Q: What does DFT-PBEsol give for LiFeAs (P4/nmm, #129)?
A: The bulk modulus is 70 GPa.
In experiments on it, the bulk modulus is 57.3 GPa (powder, X-ray diffraction in a helium-loaded diamond anvil cell).

Q: What does DFT-r2SCAN give for SrNb2O5 (R3m, #160) (remark: the magnetic order is undecided)?
A: The net magnetization is 0.03 μ_B/atom.

Q: What does DFT-r2SCAN give for the (31-1) surface of TaMoC (C2/m)?
A: The workfunction is 4.36 eV.

Q: What does DFT-r2SCAN give for the (210) NbFe4Si2 surface (P42/mnm, #136)?
A: The surface energy is 2.15 J/m2.